Calculated properties

HSE predicts that TiThBa₂S₆ (space group C2/m) has a calculated direct band gap of 1.70 eV, a calculated SOC-corrected band gap of 1.70 eV and a calculated minimum direct band gap with spin-orbit coupling of 1.70 eV.
In the lab, Rb2CdSe2O6 (R-3m) shows a band gap of 4.75 eV (powder, UV-vis diffuse reflectance). HSE predicts that Rb₂CdSe₂O₆ (space group R3̄m) has a calculated direct band gap of 5.78 eV and a calculated SOC-corrected band gap of 5.44 eV.
HSE gives C₁₄H₁₇N₃O₄S (space group P1̄) a calculated direct band gap of 2.89 eV and a calculated SOC-corrected band gap of 2.82 eV.
HSE gives Sr₂Ge₂Se₅ (space group P2₁/c) a calculated direct band gap of 2.15 eV and a calculated SOC-corrected band gap of 2.14 eV.
HSE gives NpAcK₂Te₄ (space group P2/m) a calculated direct band gap of 1.97 eV.
HSE gives TmTbTl₂S₄ (space group P2/m) (remark: 4f levels left out) a calculated direct band gap of 2.36 eV, a calculated SOC-corrected band gap of 1.78 eV and a calculated minimum direct band gap with spin-orbit coupling of 2.31 eV.
r²SCAN+rVV10 gives GaAgTe₃ (space group C2/c) a calculated direct band gap of 0.30 eV and a calculated SOC-corrected band gap of 0.12 eV.
HSE gives perovskite CeSrO₃ a calculated direct band gap of 4.22 eV, a calculated SOC-corrected band gap of 3.99 eV and a calculated minimum direct band gap with spin-orbit coupling of 3.99 eV.
HSE predicts that MoScSr₂O₆ (space group C2/m) has a calculated direct band gap of 1.32 eV.
r²SCAN gives ordered Ba₀.₅Ca₀.₅SnO₃ (space group Pmn2₁) a calculated direct band gap of 2.45 eV and a calculated SOC-corrected band gap of 2.44 eV.
r²SCAN predicts that V₂NbSe₄ (space group C2/m) has a calculated direct band gap of 0.23 eV.
HSE predicts that C₂₄H₃₂N₁₀O₁₀Zn (space group P1̄) has a calculated direct band gap of 3.54 eV and a calculated SOC-corrected band gap of 3.51 eV.
In experiments on GeSe (Pnma), the band gap is 1.0 eV (single crystal, optical absorption). In experiments on GeSe (orthorhombic layered, Pnma), the smallest direct gap is 1.21 eV (300 K, photoreflectance). HSE gives GeSe (space group R3̄m) a calculated direct band gap of 0.40 eV, a calculated SOC-corrected band gap of 0.22 eV and a calculated minimum direct band gap with spin-orbit coupling of 0.38 eV.
r²SCAN gives RhCoCsS₃ (space group P2₁/m) a calculated direct band gap of 0.81 eV.
HSE predicts that Nb₃CrSe₆ (space group P1) has a calculated direct band gap of 0.44 eV.
HSE gives Hg₂YRbF₈ (space group C2/m) a calculated direct band gap of 4.52 eV, a calculated SOC-corrected band gap of 4.32 eV and a calculated minimum direct band gap with spin-orbit coupling of 4.40 eV.
HSE predicts that Pu₂CuBa₃O₉ (space group C2/m) has a calculated direct band gap of 2.70 eV.
HSE gives Sn₃NiF₉ (space group Cc) a calculated direct band gap of 1.62 eV and a calculated SOC-corrected band gap of 1.47 eV.
r²SCAN predicts that NaBaEuSi3O9 (space group P212121) has a calculated direct band gap of 0.77 eV.
GW (G0W0 from r²SCAN) predicts that VZn₂O₄ (space group Imma) has a calculated direct band gap of 1.66 eV, a calculated SOC-corrected band gap of 1.64 eV, a quasi-particle pole strength at the valence band top of 0.68 and a QP renormalization factor Z_CBM of 0.67.
HSE predicts that Pb3CuGe5O14 (space group C2/c) has a calculated direct band gap of 3.96 eV and a calculated SOC-corrected band gap of 3.66 eV.
HSE gives C₁₂H₃₆Br₂P₄Tc (space group I4̄2m) a calculated direct band gap of 1.88 eV.
r²SCAN+U predicts that Co₃Na₂Cl₈ (space group R3̄m) has a calculated direct band gap of 3.24 eV.
HSE gives ScZnAgF₆ (space group P3̄1c) a calculated direct band gap of 4.75 eV and a calculated SOC-corrected band gap of 4.67 eV.
HSE gives PaTe2Br2 (space group C2/m) a calculated direct band gap of 0.23 eV.
HSE gives MnBaS₃ (space group P6₃/mmc) a calculated direct band gap of 0.62 eV.
HSE gives SnK₃Sb₃ (space group Cm) a calculated direct band gap of 0.19 eV, a calculated SOC-corrected band gap of 0.12 eV and a calculated minimum direct band gap with spin-orbit coupling of 0.14 eV.
HSE predicts that NaYbMnO3 (space group Cmcm) has a calculated direct band gap of 2.76 eV.
HSE gives Ti3V2W(PO4)6 (space group R3) a calculated direct band gap of 1.08 eV.
HSE gives UNa₂K₂S₄ (space group C2/m) a calculated direct band gap of 2.93 eV.
HSE predicts that Cu₂Ag₂TeO₆ (space group C2/m) has a calculated direct band gap of 2.44 eV and a calculated SOC-corrected band gap of 2.28 eV.
HSE predicts that SnAl₂O₄F₂ (space group Pnma) has a calculated direct band gap of 4.95 eV, a calculated SOC-corrected band gap of 4.95 eV and a calculated minimum direct band gap with spin-orbit coupling of 4.95 eV.